{"formula": "LiZr2RhIrCuSn2", "sg": "R3m", "case": "temperature: 600, carriers: holes, doping: 19", "xc": "r2SCAN's bands with HSE06's correction to the gap (with spin-orbit coupling)", "calculated E_g (with SOC) [eV]": 0.95}
{"formula": "SrGe5(P2Se6)3", "sg": "Pc", "xc": "HSE06", "calculated E_g (with SOC) [eV]": 2.20}
{"formula": "Rb2Te2", "sg": "Pbam", "case": "gap: HSE06, wavelength: 589, thickness: 500", "xc": "HSE06 (with r2SCAN's spin-orbit coupling added)", "calculated E_g (with SOC) [eV]": 0.88, "calculated difference between the minimum direct and fundamental band gaps including spin–orbit coupling [eV]": 0.09}
{"formula": "alpha-Ga2O3", "sg": "R-3c", "case": "temperature: 300, bands: hse06, carriers: electrons, doping: 19", "xc": "derived from HSE06 and from r2SCAN's bands fitted to HSE06's (with spin-orbit coupling)", "calculated E_g (with SOC) [eV]": 4.62, "observed": "band gap = 5.1 eV (α, corundum)"}
{"formula": "α-PbO2-type germanium oxide", "case": "temperature: 300, bands: hse06, carriers: electrons, doping: 19", "xc": "derived from HSE06 and from r2SCAN's bands fitted to HSE06's (with spin-orbit coupling)", "calculated E_g (with SOC) [eV]": 3.98, "observed": "GeO2 (rutile, P42/mnm): band gap = 4.68 eV (10 K, optical absorption)"}
{"formula": "GaSnSbO6", "sg": "P42nm", "case": "temperature: 300, bands: hse06, carriers: electrons, doping: 19", "xc": "derived from HSE06 and from r2SCAN's bands fitted to HSE06's (with spin-orbit coupling)", "calculated E_g (with SOC) [eV]": 3.03}
{"formula": "Ba3CdTi4O12", "sg": "Im-3m", "xc": "HSE06", "calculated E_g (with SOC) [eV]": 3.30, "ρ_calc [g/cc]": 6.16, "energy relative to competing phases [meV/atom]": 68}
{"formula": "Ba2AuP", "sg": "Fm-3m", "case": "temperature: 600, carriers: holes, doping: 19", "xc": "r2SCAN's bands with HSE06's correction to the gap (with spin-orbit coupling)", "calculated E_g (with SOC) [eV]": 1.00}